Measurements on unstrained Cu3N (Pm-3m) find a volume of 13.87 Å³/atom (diffraction). When Cu3N (space group Pm-3m) (+1.6% biaxial strain in the (110) plane) is calculated with r2SCAN+D3(BJ)-ATM, the volume is 14 Å³/atom.

When Ca2LaNaSe4 (space group #65) (on the lattice of Ca2LaAgSe4) is calculated with PBEsol, the mean electron mass is 0.43 m_e.

When Cr2NiGe (space group #123) is calculated with PBEsol+SOC, the calculated band gap is 0.0 eV.

When C2H8FN4O4P (space group Cc) (-2.4% uniaxial strain along [001]) is calculated with r2SCAN+D3(BJ) (remark: doubtful), the mean electron mass is 3.34 m_e.

We ran HSE06 on HfO2 (hafnium dioxide) (space group #31) (+3.38% shear strain between [100] and [010]) (remark: doubtful) and found that its hole mass (harmonic mean over directions) is 2.975 m_e.

We ran PET-OMat-S (machine-learned potential) on RuZrTaN2 (space group R3m) and found that its energy of formation is -0.8 eV/atom.

When Mg2PAs3 (space group #36) is calculated with r2SCAN, the transverse speed of sound in a polycrystal is 2.559 km/s and the elastic Debye temperature is 294.6 K.

When unstrained Ca2GeO4 (Pnma) is measured, the volume is 14.46 Å³/atom (295 K, diffraction). When K2NiF4-type dicalcium germanate (space group #139) (+1% uniaxial strain along [110]) is calculated with TPSS, the volume is 12 Å³/atom.

When C16H4F6P2Te2 (space group #2) is calculated with r2SCAN+rVV10 (remark: doubtful), the mean electron mass is 4.77 m_e.

We ran SG4 on Hg3Cd2Te5 (space group #166) (on the lattice of Hg3Zn2Te5) and found that its calculated band gap is 0.0 eV.

When Li3AsSSe3 (space group #8) is calculated with PET-OMat-S (machine-learned potential), the energy of formation is -0.7 eV/atom.

When RuO4 (ruthenium tetraoxide) (space group #15) (-1.5% uniaxial strain along [100]) is calculated with HSE06+D3(BJ), the calculated smallest direct gap is 3.562 eV and the median energy of the optical transitions is 6.297 eV.

When MgTiN2 (space group Pnma) is calculated with HSE06, the calculated band gap is 1.7 eV.

When VTe2 (space group R3m) is calculated with optPBE-vdW, the net moment is 0.3 μB/atom.

When GeGa2S4 (space group #12) is calculated with r2SCAN, the mean distance from the Ga site to its 6 nearest neighbours is 2.513 Å.

When LaRuCrSi2 (space group #119) is calculated with TPSS, the net moment is 0.4 μB/atom.

We ran r2SCAN on AgCa2GaTe4 (space group #121) and found that its calculated smallest direct gap is 1.719 eV.

We ran r2SCAN on Sc4IrPt2Zn (space group R-3m) and found that its density of states within about 0.2 eV of the Fermi level is 0.490 states/eV per atom.

When VFe3 (space group I4/mmm) is calculated with LDA (remark: doubtful), the density of states within about 0.2 eV of the Fermi level is 0.961 states/eV per atom, the mean Fermi velocity is 3.166 10⁵ m/s, the spin polarisation near the Fermi level is -43.20 % and the largest spin moment on one atom is 2.134 μB.

We ran r2SCAN on LuBiC3N6 (space group #146) (-2% biaxial strain in the (0001) plane) (remark: doubtful) and found that its hole mass (harmonic mean over directions) is 1.892 m_e.

When SnGe2SiTe8 (space group #81) is calculated with r2SCAN (remark: doubtful: it relaxed to a cell whose proportions differ from the given one's by over 8%), the volume is 37 Å³/atom.

We ran HSEsol on SrCuPb (space group #194) (on the lattice of SrCuGe) and found that its calculated band gap is 0.0 eV.

When InAlP2 (space group #115) (+3% uniaxial strain along [001], other dimensions held) is calculated with PBEsol (remark: without LO-TO splitting), the top optical phonon is 393 cm-1.

When AgCu (space group P4/mmm) (-0.75% uniaxial strain along [110]) is calculated with PBEsol, the calculated band gap is 0.0 eV.

We ran r2SCAN+D3(BJ) on TaNbMoS6 (space group #8) and found that its volume is 19 Å³/atom.

When CrCd3 (space group #221) is calculated with HSE06 (remark: not the ground state), the calculated band gap is 0.0 eV.

We ran r2SCAN on W3MoSi8 (space group Cmmm) (+3.6% biaxial strain in the (010) plane, other dimensions held) and found that its density of states within about 0.4 eV of the Fermi level is 0.122 states/eV per atom, its energy relative to the unstrained cell is 55.04 meV/atom and its mean in-plane stress, positive in tension is 16.84 GPa.

When Sr2ZrIrO6 (space group C2/m) is calculated with PBEsol, the volume is 13 Å³/atom.

We ran rVV10 on ZrICl (space group #2) and found that its bulk modulus is 30 GPa.

We ran SevenNet-0 (machine-learned potential) on Fe3In (space group #194) and found that its energy of formation is 0.1 eV/atom.

We ran TASK on RaAgSF (space group P4/nmm) (+3% uniaxial strain along [001], other dimensions held) and found that its mean electron mass is 0.42 m_e.

We ran SevenNet-0 (machine-learned potential) on Sc4BSb2 (space group #139) (-3% biaxial strain in the (100) plane, other dimensions held) and found that its energy relative to the unstrained cell is 24.46 meV/atom and its mean in-plane stress, positive in tension is -6.402 GPa.